HSE06 predicts that tantalum diantimonide (I4/mmm) (fixed HfSb2 cell) has a theoretical band gap of 0.0 eV. Experimentally, unstrained TaSb2 (C2/m) has a band gap of 0 eV (a metal, no gap).
DD-RSH-CAM predicts that MgSiO3 (C2/m) (+1.6% biaxial strain in the (001) plane) has a theoretical minimum direct band gap of 8.888 eV. When unstrained MgSiO3 (enstatite, Pbca) is measured, the band gap is 8.8 eV (300 K, normal-incidence specular reflectance).
M06-2X gives Li2AgPS4 (I-42m) (+2.25% [100]/[001] shear strain) a theoretical minimum direct band gap of 6.242 eV.
PET-OMat-S (machine-learned potential) gives ordered Cd0.125Zn0.875S0.625Se0.375 (P3m1) a volume of 22 Å³/atom.